Computed values

* tetragonal Rb<sub>2</sub>PBr<sub>5</sub> [I4mm]: HSE cell volume per atom 37.0 Å^3/atom
* tetragonal barium peroxide [I4/mmm]: DFT-LDA cell volume per atom 15.7 Å^3/atom; vs expt.: volume 16.33 Å³/atom (diffraction)